HfZrInAl [P4mm]
functional: r2SCAN
volume: 20.3 A^3/atom

BaSrWAlO<sub>6</sub> [F-43m]
functional: LAK
volume: 12.3 A^3/atom

chalcopyrite CuBSe<sub>2</sub>, -4.5% [001] uniaxial strain
functional: PBEsol+D3
volume: 16.3 A^3/atom

SrCa<sub>2</sub>Te<sub>3</sub> [P-3m1]
functional: r2SCAN
volume: 34.3 A^3/atom

gallium(III) sulfide (Ga<sub>2</sub>S<sub>3</sub>) [I4<sub>1</sub>md]
functional: r2SCAN
volume: 24.4 A^3/atom
measured: Ga2S3 (Cc): volume = 21.34 Å³/atom (294 K, diffraction)

HgPtCl<sub>6</sub> [C2/m], +3% [001] uniaxial strain
functional: rVV10
volume: 25.2 A^3/atom

Ag<sub>2</sub>LiAsTe<sub>4</sub> [I-4]
functional: PET-OMAD-S (machine-learned potential)
volume: 30.0 A^3/atom

VNb2W3 [P4/mmm]
functional: AM05
volume: 15.7 A^3/atom

Sr<sub>6</sub>AsN [C2/m], -3% [100] uniaxial strain
functional: CHGNet 0.3.0 (machine-learned potential)
volume: 40.4 A^3/atom

SrRu<sub>2</sub>O<sub>6</sub> [P-31m]
functional: HSE06
volume: 13.5 A^3/atom

Rb<sub>2</sub>LaBiS<sub>4</sub> [P2/m]
functional: PBEsol
volume: 28.9 A^3/atom

Zr2PdCu3In2 [P-4m2]
functional: r2SCAN
volume: 16.7 A^3/atom

HfPd<sub>2</sub> [Fmmm]
functional: HISS
volume: 16.9 A^3/atom

scandium monotelluride (ScTe) [P6<sub>3</sub>/mmc]
functional: r2SCAN+SOC
volume: 25.4 A^3/atom
measured: volume = 24.71 Å³/atom (293 K, diffraction)

yttrium pentaphosphide (YP<sub>5</sub>) [P2<sub>1</sub>/m]
functional: r2SCAN
volume: 20.5 A^3/atom

WZr<sub>3</sub>C<sub>4</sub> [Amm2]
functional: HSE06
volume: 15.3 A^3/atom